Calculated properties

When Pt$_{4}$Ag$_{3}$Sn (space group I4/mmm) ((110) biaxial strain, ε$_{∥}$ = +2.4%, ε$_{⊥}$ = 0) is calculated with DFT-PBEsol (remark: doubtful: the k-mesh, or the interpolation on it, may be too coarse), the density of states N(E) averaged over approximately E$_{F}$ ± 0.2 eV is 0.369 states/eV per atom.
We ran r2SCAN+rVV10 on alpha-GeSe (under uniaxial strain of -0.75% in the [010] direction) and found that its mean atomic volume is 23.7 Å3/atom. In experiments on unstrained GeSe (Pnma), the volume is 22.91 Å³/atom (diffraction).